## orthorhombic NbNiSi [Pnma]
DFT (PBEsol) results
volume: 13.2 Å3/atom

## rhombohedral DyPdCu3Au [R3m]
MACE-MPA-0 (machine-learned potential) results
volume: 16.0 Å3/atom

## trigonal ordered NbW0.5Mo0.5Co4 [P3m1]
r2SCAN meta-GGA results
remark: doubtful: a missing or small moment may come from starting with too little spin, or none
volume: 12.1 Å3/atom

## B8 beryllium selenide, external pressure of 2 GPa
PET-OMat-S+D3(BJ) (machine-learned potential) results
volume: 14.0 Å3/atom

## tetragonal CsRb2MnO4 [I-42m], external pressure of 1.5 GPa
rMS-RPBEl results
volume: 22.5 Å3/atom

## trigonal WMo2S5Te [P3m1]
r²SCAN+D3(BJ) results
volume: 18.9 Å3/atom

## cubic LiCu3 [Pm-3m]
OFR2 results
volume: 11.4 Å3/atom

## 21H-carborundum, +3% (0001) biaxial strain
r2SCAN meta-GGA results
volume: 10.9 Å3/atom
expt.: unstrained SiC (R3m): volume 10.33 Å³/atom (diffraction)

## KAuPSe3 [C2/m], +1.2% uniaxial strain along [100]
DFT (PBEsol) results
volume: 26.4 Å3/atom

## SnSe [I4/m], at 2 GPa
HSE06 hybrid DFT results
volume: 30.7 Å3/atom
expt.: SnSe (Fm-3m) at ambient pressure: volume 27.27 Å³/atom (diffraction)

## rhombohedral Zr2WTi2C5 [R3m], uniaxial [0001] strain of +1%
r2SCAN meta-GGA results
volume: 11.4 Å3/atom

## cubic Ba4Ni [Pm-3m]
MACE-MPA-0 (machine-learned potential) results
volume: 51.5 Å3/atom